In experiments on Ga2Te5 (I4/m), the smallest direct gap is 1.36 eV (film, optical absorption corrected for scattering). Calculations on Ga2Te5 (space group I4/m) with HSE yield a calculated minimum direct band gap of 1.56 eV and a calculated band gap with SOC of 1.44 eV.
In the lab, ZnV2O6 (C2) shows a density of 4350 kg/m³. Calculations on ZnV2O6 (space group Pbcn) with r²SCAN+rVV10 yield a D_calc of 4.90 g/cm3, an energy relative to competing phases of -19 meV atom⁻¹ and a cohesion energy of 5.56 eV/atom.
Calculations on the (10-14) surface of Sc3WRe5 (space group R-3m) with r²SCAN yield a surface energy of 2.86 J/m2.
With the study of a defect (r²SCAN, against HSE06's band edges), we obtain for a vacant fluorine site in AgF3 (space group C2/c) a defect formation enthalpy at mid-gap EF under the growth conditions most favourable to the defect of 0.93 eV.
Calculations on Fe3Co3As (space group R-3m) with GGA-PBEsol yield a magnetization M of 1.80 Bohr magnetons per atom.
With r²SCAN, we obtain for the (001) face of SrPtGe2Si2O10 (space group P-421c) a surface energy of 0.72 J/m2.
With r²SCAN+rVV10, we obtain for phenacite-type Zn2GeO4 a magnetization M of 0.00 Bohr magnetons per atom.
Calculations on Mg5Zn3WSi3O17 (space group P1) with r²SCAN yield a bulk elastic modulus of 88 GPa.